1. NaBaZrBiO6 in F-43m, +2.4% biaxial strain in the (001) plane: PET-MAD-S 1.6+D3(BJ) (machine-learned potential) mean atomic volume 14.9 Å^3/atom
2. PbTiS3 in R3m, +3% uniaxial strain along [11-20]: rev-vdW-DF2 mean atomic volume 22.3 Å^3/atom
3. HfWO₅ in Pmn2₁, no. 31, P = 16 GPa: DFT (PBE) mean atomic volume 13.4 Å^3/atom
4. corundum-type V₂O₃ in R-3c, no. 167: CHGNet 0.3.0 (machine-learned potential) mean atomic volume 10.8 Å^3/atom [experimental value: volume 9.91 Å³/atom (diffraction)]
5. YSc₆N₇ in C2/m, no. 12, -1% (010) biaxial strain: DFT (PBE) mean atomic volume 11.8 Å^3/atom
6. MgZn₃S₄ in P-43m, no. 215, -0.5% (111) biaxial strain: DFT (PBE) mean atomic volume 20.7 Å^3/atom
7. Ga₇AlP₂As₆ in R3, no. 146, +1.2% (0001) biaxial strain: DFT (PBEsol) mean atomic volume 20.5 Å^3/atom
8. Co2FeSi in Fm-3m: DFT-LDA mean atomic volume 10.4 Å^3/atom
9. β-K₂Hg₃Sn₂S₈: PET-OMat-S (machine-learned potential) mean atomic volume 29.9 Å^3/atom [experimental value: K2Hg3Sn2S8 (Aea2): volume 27.20 Å³/atom (293 K, diffraction)]
10. InGa₄N₅ in R3m, no. 160, +3% (0001) biaxial strain: GFN1-xTB (tight binding) mean atomic volume 14.2 Å^3/atom
11. Sr₂HfZrO₆ in I4/m, no. 87: SevenNet-0 (machine-learned potential) mean atomic volume 14.2 Å^3/atom
12. Sn₆PbSi₃ in Cm, no. 8, uniaxial [100] strain of -1.5%: DFT (PBEsol) mean atomic volume 30.1 Å^3/atom
13. MnNiAsBr in P3m1, no. 156, P = 8 GPa: DFT (PBEsol) mean atomic volume 15.2 Å^3/atom
14. MgCdFeF₆ in C2/c, no. 15: PBE+U mean atomic volume 13.3 Å^3/atom
15. TaNb₃Sb₄ in Pmm2, no. 25: PET-MAD-S 1.6 (machine-learned potential) mean atomic volume 21.4 Å^3/atom
16. Na2TaNbO6 in P4/m: SevenNet-l3i5 (machine-learned potential) mean atomic volume 12.4 Å^3/atom